Computed values

When the (100) surface of Ba2PbF6 (space group Immm) (6.4 Å film) is calculated with HISS, the electron affinity is 0.6 eV.

When the point defect Ru_Ag in Ti2Ag (space group I4/mmm, No. 139) (sublattice concentration 1/9) is calculated with PET-OMAD-S (machine-learned potential), the substitution energy is -0.3 eV.

We ran r²SCAN on Sr3MgHf2Zr2Sb8 (space group C2/m, No. 12) and found that its formation energy is -0.8 eV per atom.

When the point defect Ru_Rh in RhCo3Al4 (space group P4/mmm, No. 123) (sublattice concentration 1/4) is calculated with r²SCAN, the lattice constant a is 2.870 Å, the lattice constant c is 11.42 Å, the mean distance from the doped site to its 14 nearest neighbours is 2.682 Å and the change in volume per atom is 0.088 %.

We ran r²SCAN on the RbKBi2O4(100) surface (space group C2, No. 5) (t_film = 9.8 Å) and found that its electron affinity is 2.8 eV.

When UAsS (space group I4/mmm, No. 139) is calculated with GGA-PBEsol, the density of states within about 0.2 eV of the Fermi level is 1.644 states/eV per atom, the spin polarisation near the Fermi level is 74.92 % and the largest spin moment on one atom is 1.791 μB. In experiments on UAsS (P4/nmm), the ordered moment is 1.24 μB (for U, 4 K, neutron powder diffraction).

When Zn2InAsN4 (space group Pmn21) is calculated with PET-MAD-S 1.6 (machine-learned potential), the elastic Debye temperature is 502.9 K.

We ran MACE-MPA-0 (machine-learned potential) on the point defect Sb_In^{×} (next to 3 P and 1 Sb) in In5P2As2Sb (space group Cm, No. 8) (30-atom simulation cell, with respect to the elemental phases) and found that its formation energy is 1.2 eV.

We ran r²SCAN on a (010)-oriented film of K2N2Cl (roughly 8 angstroms thick, using the ordered phase's crystallographic axes) and found that its computed band gap is 0.0 eV.

We ran GGA-PBEsol on Cd4ZnHgS4Se2 (space group Cm, No. 8) and found that its hole mass (harmonic mean over directions) is 0.230 m_e, its shear modulus (Hill average) is 18.03 GPa, its Young's modulus (Hill average) is 49.16 GPa, its highest zone-centre vibration of the computed cell is 294.9 cm⁻¹, its energy of mixing from Cd2HgS2Se and Cd2ZnS2Se in the Cmc21 structure is 3.725 meV/atom and its Poisson's ratio (Hill average) is 0.364.

We ran GGA-PBEsol on the point defect Ta_Lu in scheelite-type lutetium orthovanadate (sublattice concentration 1/4) and found that its lattice constant c is 10.65 Å, its mean distance from the doped site to its 8 nearest neighbours is 2.112 Å and its change in volume per atom is -4.823 %.

When the point defect Rb_Ba in Ba2CaReO6 (space group Fm-3m, No. 225) (sublattice concentration 1/8) is calculated with r²SCAN, the lattice constant a is 8.370 Å, the mean distance from the doped site to its 12 nearest neighbours is 3.028 Å and the change in volume per atom is 0.092 %.